{"compound": "V2Sn3S8Se2", "space_group": "P3m1", "system": "(0001) plane strained biaxially by -1.5%", "method": "PBE+D3(BJ)", "net moment [μB/atom]": 0.1}
{"compound": "WMoTe4", "system": "sheet, -1% biaxial strain in its plane", "method": "PET-OMat-S (machine-learned potential)", "energy relative to the unstrained cell [meV/atom]": 2.438, "mean in-plane stress, positive in tension [N/m]": -1.103}
{"compound": "TaNbO5", "space_group": "Pm", "system": "at 6 GPa", "method": "HSE06@PBE", "calculated band gap [eV]": 3.9}
{"compound": "ordered In0.5Ga0.5N", "space_group": "P3m1", "method": "GFN1-xTB (tight binding)", "bulk modulus [GPa]": 86}
{"compound": "TeSO6", "space_group": "R-3", "method": "LDA", "calculated smallest direct gap [eV]": 1.799}
{"compound": "palladium disulfide", "space_group": "Pa-3", "system": "at the lattice parameters of PdSe2", "method": "PBE", "remark": "without LO-TO splitting", "top optical phonon [cm-1]": 436, "observed": "PdS2 (Pbca): highest zone-centre phonon 482 cm⁻¹ (film, 10 nm, polarized Raman)"}
{"compound": "LiNbS2", "space_group": "P-6m2", "method": "PBEsol", "lattice constant a [Å]": 3.287, "lattice constant c [Å]": 26.68, "density [g/cm³]": 4.363, "mean distance to the nearest neighbour [Å]": 2.464, "shortest distance from Nb to its first shell of neighbours [Å]": 2.466, "longest distance from Nb to its first shell of neighbours [Å]": 2.531}
{"compound": "WGe3O8", "space_group": "C2", "method": "LDA", "mean electron mass [m_e]": 1.01}
{"compound": "Bi2OS2", "space_group": "P4/nmm", "method": "PBE+D3(BJ)", "bulk modulus [GPa]": 70}
{"compound": "Mg3FeSi2O8", "space_group": "Pmc2_1", "system": "(001) plane strained biaxially by +2%", "method": "MACE-MPA-0 (machine-learned potential)", "volume [Å³/atom]": 11}
{"compound": "LiCoZr2F11", "space_group": "C2/m", "method": "PBE+U", "energy of formation [eV/atom]": -3.7}
{"compound": "ScCu3Se3", "space_group": "R-3", "system": "(0001) plane strained biaxially by +1.5%", "method": "PBEsol", "hole mass (harmonic mean over directions) [m_e]": 0.265, "energy relative to the unstrained cell [meV/atom]": 3.312, "mean in-plane stress, positive in tension [GPa]": 2.016}
{"compound": "FePtNi2", "space_group": "P-6m2", "system": "+2.4% uniaxial deformation along [1-100]", "method": "MACE-MPA-0 (machine-learned potential)", "volume [Å³/atom]": 13}
{"compound": "Pb3Cd2Se5", "space_group": "C2/m", "system": "(001) plane strained biaxially by -1%", "method": "PBEsol", "energy relative to the unstrained cell [meV/atom]": 1.919, "mean in-plane stress, positive in tension [GPa]": -1.116}
{"compound": "La3NbO7", "space_group": "Cmcm", "system": "+2.4% uniaxial strain along [100]", "method": "r2SCAN", "volume [Å³/atom]": 15, "observed": "unstrained La3NbO7 (Cmcm): volume 15.01 Å³/atom (diffraction)"}
{"compound": "Cd3STe2", "space_group": "Cm", "system": "+2.4% biaxial strain in the (001) plane", "method": "r2SCAN+rVV10", "mean electron mass [m_e]": 0.09}
{"compound": "rutile magnesium fluoride", "system": "(001) plane strained biaxially by -2%", "method": "PBE", "volume [Å³/atom]": 11, "observed": "unstrained MgF2 (P42/mnm): volume 10.88 Å³/atom (diffraction)"}
{"compound": "Li2FeO3", "space_group": "C2/m", "system": "(001) plane strained biaxially by -1%", "method": "PET-OMat-S (machine-learned potential)", "volume [Å³/atom]": 9}
{"compound": "Sc2AlN3", "space_group": "C2/c", "method": "PBE", "volume [Å³/atom]": 11}
{"compound": "Ge5Si3", "space_group": "Cm", "system": "+4.5% uniaxial strain along [100]", "method": "Tersoff (force field)", "volume [Å³/atom]": 22}
{"compound": "SrCdO2", "space_group": "R-3m", "method": "SevenNet-l3i5 (machine-learned potential)", "shear modulus (Hill average) [GPa]": 32.25, "Young's modulus (Hill average) [GPa]": 86.74, "elastic constant C11 [GPa]": 145.7, "elastic constant C12 [GPa]": 77.56, "elastic constant C13 [GPa]": 60.87, "elastic constant C33 [GPa]": 148.4}
{"compound": "Laves phase RbBi2", "system": "(001) plane strained biaxially by -1%", "method": "revPBE", "remark": "doubtful: the k-mesh, or the interpolation on it, may be too coarse", "density of states within about 0.2 eV of the Fermi level [states/eV per atom]": 0.662}
{"compound": "scandium tantalate", "space_group": "I4_1/a", "method": "revTPSS", "mean electron mass [m_e]": 1.63}
{"compound": "Al3AsSb2", "space_group": "P3m1", "system": "+3% biaxial strain parallel to (11-20), zero out-of-plane strain", "method": "LDA", "remark": "without LO-TO splitting", "top optical phonon [cm-1]": 336}